In₃As₂Sb (I-4m2, #119)
functional: PW91
average volume per atom: 31.4 Å^3/atom

TiNbVN3 (C2/c)
functional: MACE-MPA-0 (machine-learned potential)
average volume per atom: 9.7 Å^3/atom

ZrTi₅N₆ (C2/m, #12)
functional: PBE
average volume per atom: 10.0 Å^3/atom

Si₂CGe (P-4m2, #115), -1% isotropic strain within the (001) plane
functional: PBE
average volume per atom: 15.1 Å^3/atom

TaNbO5 (P2/m), +0.75% biaxial strain in the (001) plane
functional: PET-MAD-S 1.6 (machine-learned potential)
average volume per atom: 13.9 Å^3/atom

HfZr₂O₆ (I4/mmm, #139)
functional: MACE-MPA-0+D3(BJ) (machine-learned potential)
average volume per atom: 11.1 Å^3/atom

δ-TaN
functional: r2SCAN
average volume per atom: 10.6 Å^3/atom
experimental value: TaN (P6/mmm): volume 11.28 Å³/atom (diffraction)

bct Sn (I4/mmm, #139)
functional: r2SCAN
remark: doubtful: it relaxed to a cell whose proportions differ from the given one's by over 8%
average volume per atom: 27.2 Å^3/atom
experimental value: volume 29.51 Å³/atom (diffraction)